Lu3Al5O12 (Ia-3d): theory against experiment

### Young's modulus
| source | value | notes |
|---|---|---|
| DFT (r2SCAN) | 291 GPa | calculated |
| lab | 287 GPa | single crystal, from single-crystal elastic constants |

### Band gap
| source | value | notes |
|---|---|---|
| r²SCAN0 | 7.75 eV | calculated |
| hybrid DFT (HSE06) | 6.64 eV | calculated |
| DFT (r2SCAN) | 5.29 eV | calculated |
| PBE0 | 7.39 eV | calculated |
| lab | 7.5 eV | optical gap, garnet, Ce3+-activated phosphor host |

### Poisson's ratio
| source | value | notes |
|---|---|---|
| DFT (r2SCAN) | 0.25 | calculated |
| lab | 0.247 | single crystal, from single-crystal elastic constants |